Computed values

HSE06 hybrid DFT predicts that orthoferrite TmFeO₃ (geometry: r2SCAN) (remark: on the structure from r²SCAN, of the electrons alone, at long wavelengths) has a refraction index of 2.22 and a refractive index anisotropy (Δn) of 0.0594.
BEEF-vdW predicts that Th₇Rh₃ in P6₃mc, #186 has a mean atomic volume of 27.8 Å3/atom. Experimentally, Th7Rh3 (P63mc) has a volume of 27.40 Å³/atom (diffraction).
vdW-DF2 gives α-BeO a formation energy from the elements of -3.10 eV/atom. Experimentally, it has a formation enthalpy of -609.4 kJ/mol (bromellite, 298.15 K).
MACE-MPA-0 (a learned potential that was trained on PBE), at its own relaxed structure and not DFT's gives USi₃ in Pm3̄m, #221 a formation energy from the elements of -0.38 eV/atom. Experiment gives USi3 (Pm-3m) a formation enthalpy of -31.6 kcal/mol (298 K).
r2SCAN+D4 gives kesterite Cu₂ZnSnS₄ a cell parameter a of 5.391 angstrom and a lattice constant c of 10.779 angstrom. When it is measured, a = 5.427, c = 10.84 Å (kesterite).
optB86b-vdW gives hausmannite (Mn₃O₄) an isotropic shear modulus of 41.2 GPa, an isotropic Young's modulus of 112 GPa, an effective isotropic Poisson ratio of 0.358, a C11 of 239 GPa, a C12 of 93.0 GPa and a C13 of 99.3 GPa.
BEEF-vdW predicts that cyanospinel K₂Cd(CN)₄ has an isotropic shear modulus of 2.53 GPa, an isotropic Young's modulus of 7.20 GPa, an effective isotropic Poisson ratio of 0.426, a C11 of 20.5 GPa, a C12 of 13.9 GPa and a C13 of 13.9 GPa.
revPBE+D3 predicts that CePO4 in P21/c has a spin moment of cerium of 0.94 Bohr magnetons.
r2SCAN0 gives hcp Ho (remark: perhaps far from converged in the k-mesh) an isotropic shear modulus of 37.7 GPa, an isotropic Young's modulus of 88.9 GPa, an effective isotropic Poisson ratio of 0.181, a C11 of 98.6 GPa, a C12 of 30.3 GPa and a C13 of 11.7 GPa. Experimentally, it has a shear modulus of 26.7 GPa (low reliability), a Young's modulus of 64.8 GPa (hexagonal), a Poisson's ratio of 0.26 (polycrystal, 298 K), a C11 of 76.5 GPa (single crystal), a C12 of 24.8 GPa (hcp, single crystal, 300 K) and a C13 of 21 GPa (single crystal).
AM05 predicts that U₃Si in I4/mcm, #140 has a net spin moment of 0.00 μB/atom.
BLYP predicts that C15 Laves phase CeIr₂ has a net spin moment of 0.15 μB/atom.
DFT (PBE) gives EuRu4Sb12 in Im-3 a net spin moment of 0.38 μB/atom. Measurements on it find a saturation moment per atom of 0.365 μB (filled skutterudite, polycrystal, 2.1 K, saturated above 1 T).